First-principles data

Task: estimate the r2SCAN+rVV10 result for BaMgPRu [P4/nmm, No. 129].
Answer: principal component of the electric field gradient at the barium site -14.6 ×10²¹ V/m², η of the EFG at Ba 0.00, Ba quadrupolar coupling constant CQ (absolute value) 83.4 MHz, highest pure quadrupole resonance frequency of barium 41.7 MHz, principal component of the electric field gradient at the magnesium site 0.42 ×10²¹ V/m² and η of the EFG at Mg 0.00

Q: What does r²SCAN give for ScMoCr4 [F-43m]?
A: The heat of formation is 0.25 eV/atom.

Task: estimate the r2SCAN+rVV10 result for Br9CaCs3Sr2 [P-3m1, No. 164].
Answer: m*_DOS (electrons) 0.36 m0, 300 K effective density of conduction-band states NC 5.5e+18 cm^-3, energy separation to the next conduction band 0.47 eV, effective mass of a hole (m*h) 2.1 m0, m*_DOS,h 7.7 m0 and effective density of states in the valence band at 300 K 5.4e+20 cm^-3

Task: estimate the r²SCAN result for B3ScV [Cmcm, No. 63].
Answer: reflectance dip wavelength 480 nm and dip reflectivity R_dip 46 %

Task: estimate the r2SCAN+U result for Co3Li3MnO8 [C2/m, No. 12].
Answer: cobalt 3d occupation number per atom 7.2, barycentre of the filled part of the Co 3d band referenced to the valence band edge Ev -2.08 eV, manganese 3d occupation number per atom 4.8, barycentre of the filled part of the Mn 3d band referenced to the valence band edge Ev -4.44 eV, oxygen 2p occupation number per atom 5.0 and barycentre of the filled part of the O 2p band referenced to the valence band edge Ev -3.43 eV

Q: What does r²SCAN give for Al6CoLa [P4/mmm, No. 123]?
A: The (ρλ)_max (worst transport axis) is 22.2 ×10⁻¹⁶ Ω m².

Task: estimate the r2SCAN+rVV10 result for CrMoTe4 [P1, No. 1].
Answer: G 17.0 GPa, modulus of elasticity in tension 43.4 GPa, Poisson's ratio σ 0.28, theoretical density 6.98 g/cm³, bulk modulus 30.1 GPa and universal anisotropy index A^U 2.3

Task: estimate the r²SCAN result for Au5La4Pt3 [Pm, No. 6].
Answer: elastic stiffness C46 -0.8 GPa

Q: What does r²SCAN give for CmMnPO [P4/nmm]?
A: The phosphorus 3p occupation number per atom is 4.2, the barycentre of the filled part of the P 3p band referenced to the valence band edge Ev is -3.07 eV, the oxygen 2p occupation number per atom is 4.7 and the barycentre of the filled part of the O 2p band referenced to the valence band edge Ev is -4.25 eV.

Task: estimate the r²SCAN result for Fe2GaNi6 [C2/m, No. 12].
Answer: fractional change in magnetic moment per fractional change in volume 0.65 and bulk modulus 195 GPa

Task: estimate the r²SCAN result for δ-erbium sesquisulfide.
Answer: volume 23.1 Å³/atom
In the lab, it shows a volume of 22.95 Å³/atom (diffraction).

Task: estimate the r²SCAN result for C2KLaO6 [C2/c, No. 15].
Answer: shortest C–O distance 1.27 Å, shortest La–O distance 2.42 Å and shortest K–O distance 2.84 Å

Q: What does r2SCAN+rVV10 give for AgLaPoS [R-3m, No. 166]?
A: The energy separation ΔE to the next valence band is 0.00 eV.

Q: What does r²SCAN give for GePd2Sc2 [C2/c, No. 15]?
A: The L* is 76, the colour parameter a* is 3, the color parameter b* is 7 and the CIELAB chroma is 7.

Task: estimate the r²SCAN result for Cs2H4Mg [Pnma, No. 62].
Answer: bulk modulus B0 13 GPa

Task: estimate the r2SCAN+rVV10 result for PuBr3·6H2O [P2/c, No. 13].
Answer: μ_Pu 4.50 Bohr magnetons